First-principles data

Formula	Symmetry	experimental value	Theory	Remark	Result
monoclinic B₂NP	Cm, No. 8	-	PBE+D3(BJ)	-	shear modulus (VRH average) 111.2 GPa; polycrystalline Young's modulus (Hill) 279.6 GPa; polycrystalline Poisson's ratio ν (Hill average) 0.257; longitudinal sound speed in the polycrystalline material 10.83 km/s; transverse acoustic velocity v_T in polycrystalline form 6.200 km/s; Debye temperature derived from elastic moduli 966.5 K
MoSi2-type Hf2Cu	I4/mmm	-	DFT-PBEsol	without LO-TO splitting	top zone-centre optical mode 162 1/cm
tetragonal ordered Al₀.₅In₀.₅P	P-4m2, No. 115	-	DFT-PBEsol	-	K_0 77 GPa
Na2HgS2	I4/mmm	-	DFT (r2SCAN)	doubtful	hole effective mass (harmonic mean over directions) 1.097 m₀
hexagonal N₃Nb₂V	P-6m2, No. 187	-	DFT (r2SCAN)	-	volume per atom 10.1 Å³ per atom
3C-GaP	-	static permittivity = 11.1 (zincblende, 298 K)	DFT-PBEsol	-	static dielectric constant κ 12.8
B2 RuTi	Pm-3m, No. 221	-	PET-OMAD-S (machine-learned potential)	-	shear modulus (VRH average) 103.1 GPa; polycrystalline Young's modulus (Hill) 265.0 GPa; second-order elastic constant C11 396.4 GPa; second-order elastic constant C12 110.9 GPa; second-order elastic constant C44 82.69 GPa; polycrystalline Poisson's ratio ν (Hill average) 0.286
antifluorite Na₂Te	-	-	PET-OMat-S (machine-learned potential)	-	isotropic average of the lattice thermal conductivity tensor at room temperature 2.845 W m⁻¹ K⁻¹; direction-averaged lattice contribution to the thermal conductivity at room temperature with every element isotopically pure 2.866 W m⁻¹ K⁻¹
TiRu3Ta2	P-3m1	-	MACE-MPA-0 (machine-learned potential)	without LO-TO splitting	top zone-centre optical mode 210 1/cm
tetragonal ordered KMgSb₀.₇₅P₀.₂₅	I4mm, No. 107	-	PET-OMAD-S (machine-learned potential)	-	transverse acoustic velocity v_T in polycrystalline form 2.213 km/s; Debye temperature derived from elastic moduli 235.9 K
L12 Pt₃Sn	Pm-3m, No. 221	-	DFT-PBE	-	electronic density of states near the Fermi level (within about 0.2 eV) 0.302 states/eV per atom; ⟨v_F⟩ 2.997 10⁵ m/s
rutile MgF2	P42/mnm	volume = 10.88 Å³/atom (diffraction)	PBE+D3(BJ)	-	volume per atom 11.2 Å³ per atom